Q: What does HSE06 give for tetragonal B1 Cu2 La1 S4 (I-42m, tetragonal)?
A: The calculated electronic band gap is 1.4 eV.

Q: What does r2SCAN give for hexagonal Na1 S2 Tl1 (P6_3/mmc, hexagonal)?
A: The calculated electronic band gap is 0.9 eV.

Task: estimate the rev-vdW-DF2 result for gamma-PdCl2 (P21/c).
Answer: calculated electronic band gap 0.5 eV

Task: estimate the DD-RSH-CAM with spin-orbit coupling result for monoclinic Be2 O8 P2 Sr1 (P2_1/c, monoclinic).
Answer: calculated electronic band gap 10.5 eV

Q: What does r2SCAN+rVV10 give for rock-salt MnN (Fm-3m, cubic)?
A: The calculated electronic band gap is 0.0 eV.

Task: estimate the HSEsol result for monoclinic Al2 Se4 Zn1 (Pm, monoclinic).
Answer: calculated electronic band gap 2.1 eV
Experiment gives Al2 Se4 Zn1 (I-4) a band gap of 3.52 eV (13 K, optical energy gap).

Q: What does r2SCAN give for Li3Tl2Al2F11 (P1)?
A: The calculated electronic band gap is 4.1 eV.

Q: What does r2SCANh give for tetragonal Cs1 In1 Se2 (I4/mcm, tetragonal)?
A: The calculated electronic band gap is 2.8 eV.
In the lab, Cs1 In1 Se2 (phase not stated) shows a band gap of 2.81 eV.

Q: What does HSE06 give for rhombohedral F3 La3 O3 Sb1 (R-3m, rhombohedral)?
A: The calculated electronic band gap is 1.9 eV.

Task: estimate the HSE06 result for trigonal Pt2 Se3 Tl1 (P-3m1, trigonal).
Answer: calculated electronic band gap 0.3 eV

Task: estimate the HSE06 result for monoclinic La1 Li1 P2 (P2_1/m, monoclinic).
Answer: calculated electronic band gap 0.0 eV

Task: estimate the HSE06 result for PbF2 (Fm-3m).
Answer: calculated electronic band gap 5.7 eV
As measured, PbF2 (Fm-3m) has a band gap of 5.0 eV (CaF2 type, approximate).

Q: What does HSE06 give for Mg2CoH5 (I4mm)?
A: The calculated electronic band gap is 1.0 eV.
When Mg2CoH5 (P4/nmm) is measured, the band gap is 2.0 eV (empty Mg p-states to valence band edge, X-ray absorption and emission).

Q: What does PBE give for K2ZnSiO4 (Pc)?
A: The calculated electronic band gap is 3.4 eV.

Task: estimate the HSE06 result for Ba2ZnTeO6 (R-3m).
Answer: calculated electronic band gap 4.0 eV
When Ba2ZnTeO6 (R-3m) is measured, the band gap is 3.52 eV (12-layer polytype, powder, UV-visible absorption).

Q: What does HSE06 give for åkermanite (Ca2MgSi2O7)?
A: The calculated electronic band gap is 6.3 eV.
Experiment gives it an optical gap of 7.0 eV (roughly, between 10 K and room temperature, from the excitation spectra of Eu²⁺).

Q: What does GW (G0W0@r2SCAN) give for orthorhombic Na1 P1 S3 (C222_1, orthorhombic)?
A: The calculated electronic band gap is 4.5 eV.

Q: What does r2SCAN give for tetragonal B2 Ge1 Mo4 Tc1 (I4/mcm, tetragonal)?
A: The calculated electronic band gap is 0.0 eV.

Q: What does DD-r2SCANH with spin-orbit coupling give for gamma-TeO2 (P212121)?
A: The calculated electronic band gap is 4.9 eV.
When TeO2 (P41212) is measured, the optical gap is 3.5 eV.

Task: estimate the HSE06 result for rhombohedral Ga1 O6 Sb1 Sr2 (R-3, rhombohedral).
Answer: calculated electronic band gap 3.2 eV
Experiment gives Ga1 O6 Sb1 Sr2 (I4/m) a band gap of 3.52 eV (powder, 295 K, diffuse reflectance).

Task: estimate the HSE06 result for trigonal As1 Br2 Mg1 (P-3m1, trigonal).
Answer: calculated electronic band gap 1.8 eV

Q: What does HSE06 give for matlockite-type PbIF?
A: The calculated electronic band gap is 3.1 eV.

Task: estimate the HSE06 result for tetragonal Ag2 Cs1 P1 S4 (I-42m, tetragonal).
Answer: calculated electronic band gap 2.3 eV

Q: What does HSE06 give for orthorhombic Co2 Na1 O6 Sc1 (Pmc2_1, orthorhombic)?
A: The calculated electronic band gap is 1.4 eV.